First-principles data

Nb1 W2 (P2₁/m, monoclinic) / r2SCAN+rVV10 / volume 16 Å³ per atom
tolovkite (IrSbS) / HSE06 / volume 18 Å³ per atom [experiment: IrSbS (Pca21): volume 18.23 Å³/atom (diffraction)]
SrPo (Fm-3m) / r²SCAN / volume 40 Å³ per atom [experiment: volume 39.23 Å³/atom (diffraction)]
As1 Bi5 Po6 Se3 (Cm, monoclinic) / rev-vdW-DF2 / volume 33 Å³ per atom
Pb7 S3 Se4 (C2/m, monoclinic) / PET-OMAD-S (machine-learned potential) / volume 27 Å³ per atom
Cs1 K1 S1 Se1 (P3m1, trigonal) / PBEsol / volume 36 Å³ per atom
F6 Li1 Na1 Ti1 (P312, trigonal) / PBEsol / volume 12 Å³ per atom
Ca1 Y2 Zn2 (P4/mbm, tetragonal) / PET-OMAD-S (machine-learned potential) / volume 25 Å³ per atom